DFT results

* double perovskite cesium sodium bismuth chloride: vdW-DF-cx volume 32.0 Å³/atom [experiment: volume 31.87 Å³/atom (298 K, diffraction)]
* Fe2BP3O12 [P6_3/m, no. 176], lattice parameters and atomic positions from r2SCAN+U: PBEsol-1/2 theoretical band gap 2.39 eV
* Nb2CAs MAX phase [P63/mmc]: BEEF-vdW formation energy -0.62 eV/atom
* hexagonal lanthanum oxide [P-3m1, no. 164]: vdW-DF2 bulk modulus 107 GPa [experiment: bulk modulus 113 GPa (powder, high-pressure equation of state)]